Simulation summary

Compound & Symmetry & Case & measured & Functional & Remark & Result \\
\hline
W$_2$CrCN$_2$ & Amm2, orthorhombic & -0.5% [100] uniaxial strain & - & GGA-PBE & - & average volume per atom 9.7 Å³/atom \\
FeSb & P6$_3$/mmc, hexagonal & - & - & CHGNet 0.3.0 (machine-learned potential) & - & average volume per atom 17.6 Å³/atom \\
GeSnSe$_4$ & - & atomically thin sheet, biaxial in-plane strain ε = +2.4% & - & GGA-PBE & - & lowest q = 0 optical phonon frequency ν$_{opt}$ (minus sign if imaginary) 64.23 1/cm \\
GaSb-I & - & -0.8% [001] uniaxial strain & - & PBE+D3 & - & average volume per atom 29.3 Å³/atom \\
WHfN$_2$ & P-6m2, hexagonal & ε = -2.4% along [0001], all other strain components zero & - & GGA-PBE & - & mean distance to the closest neighbouring atom 2.180 Å; minimum distance from N to its nearest neighbors 2.145 Å; longest N–neighbour distance in the first coordination sphere 2.584 Å \\
Pb2ZrNbO6 & I4mm & - & - & MACE-MPA-0 (machine-learned potential) & - & lowest q = 0 optical phonon frequency ν$_{opt}$ (minus sign if imaginary) 26.72 1/cm \\
ZrAsBr & - & sheet, +2% biaxial strain in its plane & - & PET-MAD-S 1.6 (machine-learned potential) & without LO-TO splitting & highest-frequency Γ mode without LO–TO splitting 247 1/cm \\
TiSiO4 & P-6m2 & - & - & HSE06 hybrid DFT & - & theoretical band gap 5.59 eV \\
Ir$_5$Ru & C2/m, monoclinic & -3.6% [001] uniaxial strain & - & optB88-vdW & - & mean density of states in a window of roughly ±0.2 eV centred on E$_F$ 0.845 states/eV per atom \\
Sn2Ge2SeSTe2 & Pm & - & - & DFT-LDA & doubtful: the gap is so narrow that the bands may be crossed or inverted & theoretical minimum vertical band gap 0.164 eV \\
Ba2ZrTiO6 & P4/mmm & +2% uniaxial strain along [001] & - & r2SCAN+rVV10 & - & E(ε) − E(0) 4.553 meV atom⁻¹; uniaxial tensile stress (negative in compression) 5.177 GPa \\
SnSi$_2$CGe$_2$ & Imm2, orthorhombic & - & - & DFT-LDA & - & mean density of states in a window of roughly ±0.2 eV centred on E$_F$ 0.021 states/eV per atom \\
AuInO & Cmme, orthorhombic & pressure: 9 GPa & - & GGA-PBEsol & - & mean density of states in a window of roughly ±0.2 eV centred on E$_F$ 0.125 states/eV per atom \\
Ti$_3$SeS$_2$ & P-6m2, hexagonal & +1% [0001] uniaxial strain & - & GGA-PBE & - & average volume per atom 15.7 Å³/atom \\
bütschliite CaK$_2$C$_2$O$_6$ & - & (0001)-plane biaxial strain: -1.5% & - & HSE06@PBE & - & theoretical minimum vertical band gap 6.152 eV \\
AlY$_2$InN$_4$ & P-4m2, tetragonal & ε = +1% along [100], all other strain components zero & - & GGA-PBE & - & mean distance to the closest neighbouring atom 2.143 Å; minimum distance from Al to its nearest neighbors 1.966 Å; longest Al–neighbour distance in the first coordination sphere 1.980 Å \\
NiCoV$_2$Si$_8$ & R3m, rhombohedral & - & - & GGA-PBEsol & - & mean density of states in a window of roughly ±0.4 eV centred on E$_F$ 0.454 states/eV per atom \\
2H-WSe$_2$ & - & (0001)-plane biaxial strain: -1.5% & - & PET-MAD-S 1.6+D3(BJ) (machine-learned potential) & - & E(ε) − E(0) 6.676 meV atom⁻¹; average in-plane stress (tensile positive) -3.488 GPa \\
RuNbB & P-62m, hexagonal & -1.5% [11-20] uniaxial strain & - & GGA-PBE & - & average volume per atom 12.3 Å³/atom \\
Nb$_4$S$_3$Se$_5$ & P3m1, trigonal & (0001)-plane biaxial strain: -3% & - & PBE+D3(BJ) & - & lattice parameter a 3.276 Å; lattice constant c 24.20 Å; ρ 6.367 g/cc; mean distance to the closest neighbouring atom 2.509 Å; minimum distance from Nb to its nearest neighbors 2.445 Å; longest Nb–neighbour distance in the first coordination sphere 2.582 Å \\
Sc4InN5 & R-3m & +2.25% shear strain between [0001] and [1-100] & - & SevenNet-0 (machine-learned potential) & - & E(ε) − E(0) 1.527 meV atom⁻¹; tangential stress 1.886 GPa \\
B1 NaI & - & - & volume = 33.90 Å³/atom (diffraction) & SevenNet-l3i5 (machine-learned potential) & - & average volume per atom 34.9 Å³/atom \\
V$_2$O$_5$ & P2$_1$/c, monoclinic & - & - & r2SCAN meta-GGA & - & harmonic mean of the directional hole effective masses 3.478 mₑ \\
InAlPAs & Pmm2 & at 1 GPa & - & GGA-PBE & - & lattice parameter a 4.087 Å; length of lattice vector b 4.117 Å; lattice constant c 5.815 Å; ρ 4.204 g/cc; mean distance to the closest neighbouring atom 2.463 Å; minimum distance from Al to its nearest neighbors 2.409 Å \\
WN2 & Fd-3m & +3% uniaxial strain along [001] & - & GGA-PBE & - & lowest q = 0 optical phonon frequency ν$_{opt}$ (minus sign if imaginary) 79.90 1/cm \\
CdHgAsCl & P3m1 & - & - & PBE+D3 & - & mean density of states in a window of roughly ±0.2 eV centred on E$_F$ 0.157 states/eV per atom \\
LiNbO3-type MgSiO$_3$ & - & +3% [0001] uniaxial strain & unstrained MgSiO3 (R-3): highest zone-centre phonon = 802 cm⁻¹ (powder, 293 K, Raman spectroscopy) & GGA-PBE & without LO-TO splitting & highest-frequency Γ mode without LO–TO splitting 787 1/cm \\
BeGeCTe & I212121 & - & - & GGA-PBEsol & - & average volume per atom 16.6 Å³/atom \\
GeSi$_3$C$_3$Sn & Pm, monoclinic & -0.75% [001] uniaxial strain & - & PET-OMat-S (machine-learned potential) & - & E(ε) − E(0) 0.674 meV atom⁻¹; uniaxial tensile stress (negative in compression) -2.059 GPa \\
GePb3C3Sn & R3m & - & - & GGA-PBEsol & - & mean density of states in a window of roughly ±0.2 eV centred on E$_F$ 0.381 states/eV per atom \\
Ti$_3$HfO$_8$ & Cmmm, orthorhombic & -1.5% [010] uniaxial strain & - & GFN1-xTB (tight binding) & - & E(ε) − E(0) 1.814 meV atom⁻¹; uniaxial tensile stress (negative in compression) -4.069 GPa \\
TiHfGe$_2$Si$_2$ & F222, orthorhombic & (001)-plane biaxial strain: -1.2% & - & GGA-PBE & - & lattice parameter a 4.984 Å; length of lattice vector b 8.524 Å; lattice constant c 8.959 Å; ρ 7.467 g/cc; mean distance to the closest neighbouring atom 2.648 Å; minimum distance from Hf to its nearest neighbors 2.674 Å \\